With PBE, we obtain for LiBaF3 (Pm-3m) a volume of 13.1 Å³/atom. With Buckingham (force field), we obtain for the (001) surface plane of alpha-PbO2-type titanium(IV) oxide (9.8 Å film) a surface energy of 1.90 J/m2. Experiment gives TiO2 (rutile, P42/mnm) a mean surface energy of 2.2 J/m² (anhydrous surface). With PBEsol, we obtain for the (0001) surface plane of GaInO3 (#148) (14.1 Å film) an electron affinity of 4.46 eV. With LDA, we obtain for Al3ScYN5 (#8) (remark: doubtful: it includes the strain energy of another functional's geometry) an energy of formation of -1.69 eV/atom. Calculations on the (101) surface plane of L10 GaMn (#123) (8.7 Å film) with PBEsol yield a density of states within about 0.2 eV of the Fermi level of 0.647 states/eV per atom, a spin polarisation near the Fermi level of -28.43 % and a largest spin moment on one atom of 3.184 μB. Calculations on Zn_Al in SiAl2 (#139) (1 in 18) with PBE yield a density of states within about 0.4 eV of the Fermi level of 0.412 states/eV per atom. Calculations on the (11-20) surface plane of Ga3PAs2 (#156) (9.9 Å film) with r²SCAN+D3(BJ) yield an ionization energy of 5.31 eV. Calculations on ordered MgBr1.5Cl0.5 (#8) with PBE+D3(BJ) yield a mean electronic relative permittivity of 3.285 and a long-wavelength refractive index (mean over directions) of 1.812. Calculations on tetragonal SrZrO3 (I4/mcm) with r²SCAN+D3(BJ)-ATM yield a highest zone-centre vibration of the computed cell of 813.7 cm⁻¹. With HSEsol, we obtain for a two-dimensional (2D) nanosheet of ordered ThSe0.5S2.5 (#6) (1 layer) a computed band gap of 2.70 eV. With r²SCAN+D3(BJ), we obtain for Mo2ReS3Se3 (Cm) a volume of 19.3 Å³/atom. With MACE-MPA-0 (machine-learned potential), we obtain for a neutral C interstitial in Al2Cu (C2/m) (36-atom cell, Al-rich) a defect formation energy of 1.02 eV. With SevenNet-0+D3(BJ) (machine-learned potential), we obtain for a two-dimensional (2D) nanosheet of HfSSe (#10) (2 layers) a cleavage energy of 0.44 J/m2. Calculations on Pb3SSe2 (#71) with HSE06 yield a computed smallest direct gap of 0.721 eV. With PBE+D3(BJ), we obtain for ordered Hf0.5Zr0.5Se2 (#11) a volume of 24.3 Å³/atom. Calculations on the (010) surface plane of Al3Ag (#166) (7.2 Å film) with PBEsol yield a computed band gap of 0.00 eV. With PBE+D3(BJ), we obtain for a two-dimensional (2D) nanosheet of PtHfSSe3 (#6) (1 layer) a mean distance to the nearest neighbour of 2.502 Å, a height between the outermost atoms of 3.297 Å, a lattice constant a of 3.673 Å and a lattice constant b of 6.059 Å. Calculations on the (010) surface plane of Al3Ga2As2Sb3 (#8) (4.3 Å film) with PBE yield an electron affinity of 3.71 eV. Calculations on the (100) surface plane of ordered GaAs0.2Sb0.8 (#119) (4.3 Å film) with PBE yield an electron affinity of 4.11 eV. With HSE03, we obtain for the (11-20) surface of Mg2Cl3Br (P-6m2) (4.3 Å film) an ionization energy of 7.77 eV. Calculations on platinum dialuminide (PtAl2) (#140) with r2SCAN yield a volume of 16.1 Å³/atom. When PtAl2 (Fm-3m) is measured, the volume is 17.20 Å³/atom (diffraction). Calculations on Fe_V in MoV4Ta (#216) (1 in 16) with PBEsol yield a lattice constant a of 6.967 Å, a mean distance from the doped site to its 6 nearest neighbours of 2.423 Å and a change in volume per atom of -1.043 %. Calculations on a two-dimensional (2D) nanosheet of MoSeTe (#186) (3 layers) with r2SCAN yield a computed band gap of 0.16 eV. Calculations on the (001) surface plane of NiPdSi2 (#4) (4.6 Å film) with PBE yield a work function of 4.75 eV.